Y3Ga5O12 (Ia-3d): calculated and measured properties

Lattice constant a. Calculations give 12.34 Å with revPBE+D3, 12.38 Å with B3LYP, 12.46 Å with BEEF-vdW, 12.25 Å with r2SCAN+rVV10, 12.28 Å with HSE06, 12.41 Å with PBE, 12.19 Å with HSE06+D3, 12.53 Å with BLYP, 12.33 Å with optB86b-vdW, 12.26 Å with PBEsol, 12.28 Å with r²SCAN, 12.14 Å with LDA, 12.27 Å with PBE0 and 12.49 Å with revPBE. Measurements give 12.273 Å, 12.27 Å (garnet) and 12.29 Å (garnet, single crystal).